{"compound": "CuO", "space_group": "R3m", "method": "r2SCAN", "remark": "without LO-TO splitting", "highest zone-center phonon frequency [cm⁻¹]": 441, "measured": "CuO (monoclinic (tenorite), C2/c): highest zone-centre phonon 625 cm⁻¹ (powder, 300 K, Raman spectroscopy)"}
{"compound": "orthorhombic In4PNSb2", "space_group": "Amm2, #38", "method": "r2SCAN", "remark": "without LO-TO splitting", "highest zone-center phonon frequency [cm⁻¹]": 417}